Calculated properties

- Ti2Ir2SiGe in Pmn21: HSE06 volume 14.7 A^3/atom
- BaSr3Au2O in Immm, orthorhombic: MACE-MPA-0 (machine-learned potential) volume 31.4 A^3/atom
- CaGa4 in I4/mmm: r2SCAN volume 19.9 A^3/atom
- Ru4Ga in I4/m, tetragonal: r2SCAN volume 13.7 A^3/atom
- Rb4CuAu3O8 in Cm, monoclinic: HSE06 volume 21.6 A^3/atom
- Pb2FeTaO6 in I4/m: HSE06 (remark: not the ground state) volume 12.7 A^3/atom
- Ag6Cu in Fmmm: EAM (force field) volume 16.5 A^3/atom
- Ru3Ir2NiAl2 in P4/mmm, tetragonal: r²SCAN+rVV10 volume 13.1 A^3/atom
- xenotime-type scandium arsenate: r2SCAN volume 11.6 A^3/atom
- KCuCl2 in R-3m, rhombohedral: r2SCAN volume 35.3 A^3/atom
- silicon (Si) in P21/m, monoclinic: LDA volume 20.1 A^3/atom [lab value: Si (Fd-3m): volume 20.02 Å³/atom (300 K, diffraction)]
- YSc2GaC in P4/mmm: r2SCAN volume 19.5 A^3/atom